Computed values

hybrid DFT (HSE06) gives Sc2O2Te [P21/m] a calculated least direct gap of 2.47 eV.

DFT (r2SCAN) gives SiO2 [Cc] a bulk modulus of 21 GPa. Measurements on SiO2 (amorphous, fused quartz) find a bulk modulus of 36.4 GPa (ultrasonic).

DFT (r2SCAN) gives CaCd2P2 [P-3m1] a volume of 22.4 Å³/atom. In experiments on it, the volume is 22.28 Å³/atom (diffraction).

BSE on r2SCAN predicts that PF3 [Cm] has a linear dichroism of the P K edge of 1.87 Mb and a depth of the P K edge's first peak under the conduction band by the Bethe-Salpeter equation of 6.6 eV.

DFT (r2SCAN) predicts that the PdSbAs(1 1 0) surface [P213] has a surface energy of 0.95 J/m2.

r2SCAN+rVV10 gives Al3AsSe2S [Cm] (temperature: 300) a lattice thermal conductivity in its best direction at 300 K by the Boltzmann equation in r2SCAN of 19.96 W/(m K), a mean lattice thermal conductivity with one isotope of each element at 300 K by the Boltzmann equation in r2SCAN of 14.63 W/(m K), a share of the heat-carrying phonons' scattering that is by four-phonon collisions at 300 K by the Boltzmann equation in r2SCAN of 10.7 %, a free path beyond which half of the heat is carried at 300 K by the Boltzmann equation in r2SCAN of 105.8 nm, a lattice thermal conductivity along a at 300 K by the Boltzmann equation in r2SCAN of 12.52 W/(m K) and a lattice thermal conductivity along b at 300 K by the Boltzmann equation in r2SCAN of 19.96 W/(m K).

DFT (r2SCAN) gives the W5B4C3(0001) surface [R3m] a surface energy of 2.57 J/m2.

hybrid DFT (HSE06) gives Ca3Mg6Ge2Si3 [P63/m] a calculated least direct gap of 0.73 eV.

DFT (r2SCAN) gives ScBi [P63/mmc] a phonon-limited resistivity at 300 K along the best direction in r2SCAN of 21.76 μΩ cm, a ratio of the highest to the lowest resistivity by direction in r2SCAN of 1.39, a phonon-limited resistivity at 77 K by Ziman's formula of 3.55 μΩ cm, a rise of the phonon-limited resistivity with temperature at 300 K in r2SCAN of 0.364 % per K, a Drude lifetime of the electrons at 300 K in r2SCAN of 42.2 fs and a plasma energy in r2SCAN of 2.20 eV.

DFT (r2SCAN) predicts that Mg3TaON3 [R3m] has an electronic permittivity of 7.15, a lowest optical vibration at Γ of 163 cm⁻¹, a highest vibration at Γ, with the longitudinal shift of 756 cm⁻¹ and a mean frequency of the polar vibrations of 221 cm⁻¹.

DFT-PBEsol gives the Ta6AlSn(2 2 1) surface [Pm-3] a work function of 4.05 eV.

DFT (r2SCAN) gives PrIr2Si2 [I4/mmm] an energy of formation of -1.13 eV/atom.